Simulation summary

We ran HSE06 on MgO (space group Fm-3m) and found that its calculated band gap E_g is 6.59 eV. Experiment gives it a band gap of 8.0 eV (probably optical gap).
We ran MN12-L on Cu (space group Fm-3m) (+1.5% biaxial strain in the (110) plane) and found that its calculated band gap E_g is 0.00 eV. In experiments on unstrained Cu (Fm-3m), the band gap is 0 eV (a metal, no gap).
We ran PBEsol on CdP2 (space group Pna21) (-1.5% uniaxial strain along [010]) and found that its calculated band gap E_g is 1.31 eV. In the lab, unstrained CdP2 (P43212) shows a band gap of 2.02 eV (single crystal, 293 K).
When CsCl-type ruthenium monosilicide (space group Pm-3m) (-3.6% [111] uniaxial strain, lateral dimensions fixed) is calculated with WC, the calculated band gap E_g is 0.00 eV. In experiments on unstrained RuSi (P213), the band gap is 0.26 eV (electrical transport).
When orthorhombic ordered In0.2Ga0.2Al0.6P (space group Imm2) ((001)-plane biaxial strain: +0.5%) is calculated with HISS, the calculated band gap E_g is 2.58 eV.
We ran WC on cubic Cs2KRhCl6 (space group Fm-3m) and found that its calculated band gap E_g is 1.57 eV.
When CdMg2Te3 (space group Cc) is calculated with HSE06, the calculated band gap E_g is 2.66 eV.
We ran LDA on monoclinic BaSnPbO3 (space group Cc) and found that its calculated band gap E_g is 1.50 eV.
We ran SG4 on orthorhombic ordered K0.5Rb1.5BrClF2 (space group Amm2) and found that its calculated band gap E_g is 2.53 eV.
When Mg3AsClI2 (space group Pm) is calculated with HSE06, the calculated band gap E_g is 2.43 eV.
When Ca2NH (space group R-3m) is calculated with r2SCAN, the calculated band gap E_g is 2.34 eV.
We ran PBEsol on tetragonal Pd2Ag2Al (space group I4/mmm) (sheared by +4.5% between the [100] and [001] axes) and found that its calculated band gap E_g is 0.00 eV.
We ran optPBE-vdW on tetragonal TiIrCu2 (space group P4/nmm) and found that its calculated band gap E_g is 0.00 eV.
We ran LDA on monoclinic In2SnI4 (space group C2/m) (external pressure of 1 GPa) and found that its calculated band gap E_g is 0.45 eV.
We ran PBEsol on cubic Hf2LiGa (space group Fm-3m) (with the lattice vectors of Hf2CuGa) and found that its calculated band gap E_g is 0.00 eV.
When cubic TiNbVW (space group F-43m) (external pressure of 6 GPa) is calculated with LDA, the calculated band gap E_g is 0.00 eV.
When VW4 (space group R-3m) is calculated with r2SCAN, the calculated band gap E_g is 0.00 eV.
When LiTlS (space group P3m1) is calculated with QSGW, the calculated band gap E_g is 2.64 eV.
When trigonal ordered MoS0.75Se0.5Te0.75 (space group P3m1) is calculated with HISS, the calculated band gap E_g is 0.34 eV.
When Ti3MgC (space group Pm-3m) (on the lattice of Ti3AlC) is calculated with HSE06, the calculated band gap E_g is 0.00 eV.
We ran HSE06 on LiCd2GaO4 (space group I-42m) and found that its calculated band gap E_g is 2.47 eV.
When rhombohedral Zn7S4Se3 (space group R3m) is calculated with r²SCAN+D4, the calculated band gap E_g is 2.06 eV.
When Ca3PN3 (space group P4/mmm) is calculated with HSE06, the calculated band gap E_g is 0.00 eV.
When monoclinic ordered Mg0.5Cd0.5Se0.5Te0.5 (space group Cc) is calculated with HSE06, the calculated band gap E_g is 2.31 eV.